LDA predicts that Al2NiTi (#63) has a V/N of 13.9 A^3/atom. optB86b-vdW gives TaZr2 (#139) a V/N of 21.1 A^3/atom. revTPSS gives AsTa3 (#223) a V/N of 16.6 A^3/atom. In the lab, AsTa3 (C2/c) shows a volume of 17.00 Å³/atom (diffraction). SCAN+rVV10 predicts that L12 niobium trialuminide has a V/N of 15.5 A^3/atom.